niobium oxide (Nb₂O₅) (space group Pmmn, #59) | PET-MAD-S 1.6 (machine-learned potential) | cell volume per atom: 14 Å^3/atom; vs observed: Nb2O5 (C2/c): volume = 11.91 Å³/atom (diffraction)
anti-Ruddlesden-Popper Ca₄P₂O | HSEsol | computed smallest valence-to-conduction band gap at the same k-point: 2.267 eV
platinum aluminum germanide (PtAl₄Ge) (space group P4/mmm, #123) | mBEEF | electronic DOS in a window of about ±0.2 eV centered on the Fermi energy: 0.224 states/eV per atom
BiSCl (space group P3m1, #156) | HSEsol | computed E_gap: 2.2 eV; vs observed: BiSCl (Pnma): band gap = 1.9 eV (powder)
BeCu₂GeS₄ (space group I-42m, #121) | r2SCAN | ΔH_f: -0.6 eV atom⁻¹
strontium hafnium selenide (Sr₂HfSe₄) (space group Pbam, #55) | r2SCAN | lowest Γ-point phonon frequency excluding acoustic modes (imaginary reported as negative): 12.72 cm⁻¹ | κ_l,avg (300 K): 1.447 W/m-K | mean phonon thermal conductivity κ_ph at 300 K, excluding phonon-isotope scattering: 1.455 W/m-K
Mo₂BSi (space group P6₃/mmc, #194) | PET-OMat-S (machine-learned potential) | Voigt–Reuss–Hill shear modulus: 131.2 GPa | Young's modulus (Voigt–Reuss–Hill average): 328.6 GPa | single-crystal elastic constant C11: 338.4 GPa | single-crystal elastic constant C12: 131.6 GPa | single-crystal elastic constant C13: 168.1 GPa | single-crystal elastic constant C33: 387.6 GPa
intermetallic CaZn (space group Pm-3m, #221) | HSE06 | electronic DOS in a window of about ±0.2 eV centered on the Fermi energy: 0.611 states/eV per atom | average Fermi velocity: 7.434 10⁵ m/s
intermetallic YNiCu (space group P-6m2, #187) | BEEF-vdW (remark: without LO-TO splitting) | highest Γ-point phonon frequency: 223 cm⁻¹
CsRbHfCl₄Br₂ (space group I-4m2, #119) | PBEsol (remark: doubtful) | hole effective mass (harmonic mean over directions): 1.358 m₀
Sn₅S₄Se (space group R-3m, #166) | r2SCAN | cell volume per atom: 25 Å^3/atom
zinc-blende InSb (space group F-43m) | TPSS | cell volume per atom: 36 Å^3/atom; vs observed: volume = 34.12 Å³/atom (diffraction)
F (space group C2/m, #12), at a pressure of 3 GPa | r²SCAN+D3(BJ) (remark: doubtful) | computed smallest valence-to-conduction band gap at the same k-point: 3.159 eV
Ge₅SnN₈ (space group R-3m, #166) | PBEsol | static k value: 17
K₄Na₂AsSb (space group P-6m2, #187) | GAM | computed E_gap: 0.0 eV
Na2HOCl (space group P4mm) | optB88-vdW | cell volume per atom: 16 Å^3/atom